DFT results

the Cl/Ge$_{5}$/NC stack compressed by 2% and carrying 2.5×10¹³ holes cm⁻² was studied in VASP (PBE, rigid bands), where its Stark shift of the band gap equals -8 meV, its V$_{g}$ equals -2.97 V and its CET equals 1.63 nm. titanium(IV) oxybromide (space group C2/m) was studied in HSE06+D3, where its magnetic moment per atom equals 0.00 μB per atom. Hf$_{2}$Ge$_{3}$Sb (space group P2$_{1}$/m) was studied in r²SCAN, where its magnetic moment per atom equals 0.00 μB per atom. Within HSE, HfO$_{2}$ containing an isolated tin atom at chemical potential Δμ(O) = −1 eV is found to have a trap depth of the first electron of 0.812 eV, a vertical excitation energy of the first trapped electron to the conduction band edge of 2.05 eV and an E$_{B}$ of 0.000 eV. InBiBa$_{2}$Se$_{5}$ (space group Cmc2$_{1}$) was studied in r2SCAN+rVV10, where its formation energy equals -1.45 eV/atom. Within r²SCAN, BiPd$_{2}$Pa (space group Fm$\bar{3}$m) is found to have a formation energy of -0.49 eV/atom. Within GGA-PBE, AuSr (space group Cmcm) is found to have a cell volume per atom of 30.2 Å3/atom. As measured, AuSr (P21/m) has a volume of 29.10 Å³/atom (diffraction). Within HSE (33% exact exchange) with PBEsol spin-orbit shift, GaAs with 50% GaSb, doped with 10^18.17 cm⁻³ Zn, grown at 430 °C with anion share 0.6 and 10^−1 bar of hydrogen, annealed at 400 °C is found to have an acceptor energy level of 0.0171 eV. Within r²SCAN, lanthanum(III) tungstate (space group C2/c) is found to have a stabilization energy due to electron self-trapping of 0.64 eV, a self-trapped electron level depth of 1.65 eV and a W-site electron polaron level below the conduction band edge of 1.65 eV. Within VASP (PBE, half hole), the H$_{2}$N–Si–O–Si(O)(O)–NH$_{2}$ surface dimer under +0.5% strain is found to have an O 1s XPS peak shift of -0.28 eV and a right-atom Si 2p BE shift of 3.71 eV. LiCs$_{4}$SiO$_{4}$(1$\bar{2}$0) surface (space group P$\bar{1}$) was studied in GGA-PBE, where its electron work function equals 1.82 eV. AcPtSn (space group P21/c) was studied in r2SCAN+rVV10, where its crystal density equals 11.03 g/cm3, its energy relative to competing phases equals 75 meV atom⁻¹, its cohesive energy E$_{c}$ equals 5.50 eV/atom and its DOS(E$_{F}$) equals 0.55 per eV per atom. Within r²SCAN, AlGdSr$_{2}$O$_{5}$ (space group Fmmm) is found to have a cell volume per atom of 13.6 Å3/atom. The (0001) surface of RbNa3Th2P4 (space group P-3m1) was studied in r2SCAN+rVV10, where its surface formation energy equals 0.14 J/m2. Within GGA-PBEsol, Sc2Rh5B2Te (space group P4/mbm) is found to have a formation energy of -0.77 eV/atom. Hf$_{3}$K$_{2}$Se$_{6}$ (space group C2/m) was studied in GGA-PBE, where its crystal density equals 5.99 g/cm3, its energy relative to competing phases equals -78 meV atom⁻¹, its cohesive energy E$_{c}$ equals 4.69 eV/atom and its DOS(E$_{F}$) equals 0.35 per eV per atom.